According to PBEsol, P substituting for O (5-fold site) in Ba3V2O8 (R-3m) (12.5% P) has a calculated largest gap near EF of 1.441 eV and a calculated gap between the highest occupied and lowest unoccupied levels of 0.000 eV. In the lab, undoped Ba3V2O8 (R-3m) shows an optical gap of 3.57 eV (powder, diffuse reflectance edge).
At the PET-OMat-S (machine-learned potential) level, a neutral nickel vacancy defect in Ca3Cu2Ni2As4 (P-3m1, #164) (supercell size: 33 atoms, reference: pure elements) shows a ΔEf of 1.2 eV.
According to SOGGA, the (11-20) facet of La3GeS2 (P-3m1, #164) (film thickness 8.5 Å) has a DOS within ~0.2 eV of EF of 0.555 states/eV per atom.
At the PBEsol level, LiFeCl4 (I-4, #82) (remark: without LO-TO splitting) shows a highest phonon wavenumber at q = 0 (without LO–TO splitting) of 373 cm⁻¹.